DFT results

Within DFT-r2SCAN, Al3AsSb2 (0 1 0) (#44) (6.4 Å film) is found to have an E_vac − E_CBM of 4.96 eV.

scheelite-type hafnium germanate (0 0 1) (5.3 Å film) was studied in DFT-PBE, where its E_vac − E_CBM equals 4.11 eV.

Within rev-vdW-DF2, a sheet of SnSb2Te4 (R-3m) (1 layer) is found to have an E_vac − E_CBM of 4.45 eV.

Within PBE+D3(BJ), the (11-20) surface of In5As3Sb2 (R3m) (6.6 Å film) is found to have an E_vac − E_CBM of 4.46 eV.

Within DFT-PBE, wurtzite indium arsenide (11-20) (#186) (8.7 Å film) is found to have an E_vac − E_CBM of 4.08 eV. Experiment gives InAs (F-43m) an electron affinity of 4.9 eV (300 K).

The (110) surface of 3C-SiC (F-43m) (6.2 Å film, hydrogen-capped) was studied in HSE06@PBE, where its E_vac − E_CBM equals 2.34 eV.

Within DFT-r2SCAN, a neutral Se vacancy (V_Se) (site 2 of 3) in a sheet of ordered GeS0.25Se0.75 (32-atom cell) is found to have an E_vac − E_CBM of 3.62 eV.

An ultrathin sheet of BiSbSe3 (#160) (2 layers) was studied in MS2 (remark: doubtful), where its E_vac − E_CBM equals 4.92 eV.

An ultrathin sheet of ordered GaSe0.5S0.5 (#156) (3 layers) was studied in HSE06@PBE (remark: doubtful), where its E_vac − E_CBM equals 3.43 eV.

An ultrathin sheet of ordered Zr0.75Ti0.25Se2 (#25) (2 layers) was studied in PBE+D3(BJ) (remark: doubtful), where its E_vac − E_CBM equals 5.26 eV.

Within DFT-PBE, Be3S2Te2Zn (11-20) (#160) (3.8 Å film) is found to have an E_vac − E_CBM of 2.83 eV.

Within DFT-PBEsol, an ultrathin sheet of ordered W0.5Mo0.5O3 (#6) (1 layer) (remark: doubtful) is found to have an E_vac − E_CBM of 7.03 eV.

An ultrathin sheet of PbCl2 (lead(II) chloride) was studied in DFT-PBEsol, where its E_vac − E_CBM equals 4.28 eV.

An ultrathin sheet of 2H-gallium(II) sulfide (2 layers) was studied in PBE+D3, where its E_vac − E_CBM equals 3.96 eV.

The (0 1 0) surface of BiSI (bismuth sulfoiodide) (#62) (8.3 Å film) was studied in DFT-PBE, where its E_vac − E_CBM equals 3.82 eV. As measured, BiSI (Pnma) has an electron affinity of 4.3 eV (film, nanostructure, UPS ionisation energy minus optical gap).

Within DFT-HSE06, an ultrathin sheet of Bi2GeTe4 (#166) (1 layer) is found to have an E_vac − E_CBM of 4.10 eV.

The (110) surface of YAl2N3 (Cmc21) (10.0 Å film) was studied in DFT-PBE, where its E_vac − E_CBM equals 1.60 eV.

Within DFT-PBE, an ultrathin sheet of MoSTe (remark: doubtful) is found to have an E_vac − E_CBM of 4.85 eV.

Within DFT-PBEsol, the (1 1 0) surface of In2O3 (indium(III) oxide) (#12) (6.4 Å film) is found to have an E_vac − E_CBM of 5.47 eV. Experiment gives In2O3 (Ia-3) an electron affinity of 4.5 eV.

Within SCAN, ordered Cs0.5K0.5Br (11-20) (#166) (7.5 Å film) is found to have an E_vac − E_CBM of 1.28 eV.

Within rev-vdW-DF2, an ultrathin sheet of GeSb2Se2Te2 (#160) (1 layer) (remark: doubtful) is found to have an E_vac − E_CBM of 4.94 eV.

An ultrathin sheet of PbS (lead(II) sulfide) was studied in DFT-PBEsol, where its E_vac − E_CBM equals 2.92 eV.

Within HSE06@PBE, Mg2O3Zn (0 1 0) (#12) (13.6 Å film) is found to have an E_vac − E_CBM of 3.31 eV.

Within HSE06@PBE, the (100) surface of AgLiS (Cmcm) (4.5 Å film) is found to have an E_vac − E_CBM of 2.89 eV.

Within DFT (LDA), the (10-10) surface of ZnO (zinc oxide) (5.7 Å film) is found to have an E_vac − E_CBM of 4.82 eV. Experimentally, it has an electron affinity of 4.6 eV ((10-10) face).

BeMgO2 (11-20) (#156) (7.6 Å film) was studied in DFT-PBEsol, where its E_vac − E_CBM equals 1.98 eV.

Within DFT-PBEsol, ferroelectric lithium tantalate (11-20) (#161) (5.1 Å film) is found to have an E_vac − E_CBM of 2.37 eV.

Within DFT-r2SCAN, a sheet of HfSe2 (P63/mmc) (4 layers) (remark: doubtful: the cell may not be fully relaxed) is found to have an E_vac − E_CBM of 5.66 eV.

Within PBE+D3(BJ), an ultrathin sheet of δ-gallium selenide (#186) (3 layers) is found to have an E_vac − E_CBM of 4.06 eV. Experiment gives GaSe (phase not stated) an electron affinity of 3.35 eV.

The (100) surface of In3Ga2PAs4 (Imm2) (4.2 Å film) was studied in DFT (LDA), where its E_vac − E_CBM equals 4.06 eV.

Within PBE+D3, a sheet of SbBr3 (C2/m) (1 layer) is found to have an E_vac − E_CBM of 4.19 eV.

Within DFT-r2SCAN, GeO3Pt (0 1 0) (#9) (5.9 Å film) is found to have an E_vac − E_CBM of 5.49 eV.